First-principles data

Q: What does r²SCAN+rVV10 give for K3AsO3 (#198)?
A: The volume per atom is 18.8 Å³/atom.

Task: estimate the r2SCAN meta-GGA result for K2TaWO6 (#225).
Answer: volume per atom 12.4 Å³/atom

Q: What does r2SCAN meta-GGA give for MgCd8TeS8 (#162)?
A: The volume per atom is 20.9 Å³/atom.

Q: What does r2SCAN meta-GGA give for Ba3NTe (#63)?
A: The volume per atom is 36.2 Å³/atom.

Task: estimate the r²SCAN+rVV10 result for Na2Ba4C12H7 (#164).
Answer: volume per atom 14.2 Å³/atom

Task: estimate the r2SCAN meta-GGA result for RhPd3Si2 (#224).
Answer: volume per atom 14.9 Å³/atom

Q: What does r²SCAN+rVV10 give for Sn2TeI2 (#166)?
A: The volume per atom is 37.3 Å³/atom.

Task: estimate the r2SCAN meta-GGA result for BiAlWO6 (P3).
Answer: volume per atom 12.5 Å³/atom

Q: What does r2SCAN meta-GGA give for Rh5Cu (#123)?
A: The volume per atom is 13.4 Å³/atom.

Task: estimate the DFT (PBEsol) result for Hf2ZrPbB5 (P-6m2).
Answer: volume per atom 12.3 Å³/atom

Task: estimate the r2SCAN meta-GGA result for MnCoNi3Pt4 (#8).
Answer: volume per atom 13.4 Å³/atom

Q: What does r2SCAN meta-GGA give for gamma′-Ni3Ga?
A: The volume per atom is 11.1 Å³/atom.

Q: What does r²SCAN+rVV10 give for RbHgI3 (#62)?
A: The volume per atom is 40.1 Å³/atom.

Task: estimate the r²SCAN+rVV10 result for CaMg3Se4 (P4/mmm).
Answer: volume per atom 21.8 Å³/atom

Q: What does r²SCAN+rVV10 give for Ba7Hf4O15 (#139)?
A: The volume per atom is 16.2 Å³/atom.

Q: What does r²SCAN+rVV10 give for HgP2 (P63/mmc)?
A: The volume per atom is 22.5 Å³/atom.

Task: estimate the r²SCAN+rVV10 result for ZnAl2GeAs4 (#82).
Answer: volume per atom 22.5 Å³/atom

Q: What does r²SCAN+rVV10 give for Ba2SiS3F2 (#62)?
A: The volume per atom is 22.1 Å³/atom.

In the lab, TaO(PO4) (P21/c) shows a volume of 14.08 Å³/atom (diffraction).
Task: estimate the r2SCAN meta-GGA result for tantalum oxide phosphate (#62).
Answer: volume per atom 14.6 Å³/atom

Q: What does r²SCAN+rVV10 give for BaRuSn (P4/nmm)?
A: The volume per atom is 28.4 Å³/atom.

Task: estimate the r2SCAN meta-GGA result for BaPt63 (#225).
Answer: volume per atom 15.5 Å³/atom

Task: estimate the r²SCAN+rVV10 result for Cs2TeO4 (Pnma).
Answer: volume per atom 22.9 Å³/atom

Task: estimate the r²SCAN+U result for K16NiMo7O32 (#6) (non-spin-polarized).
Answer: volume per atom 17.9 Å³/atom

Task: estimate the r2SCAN meta-GGA result for Sc4TiTa2N8 (#12).
Answer: volume per atom 11.4 Å³/atom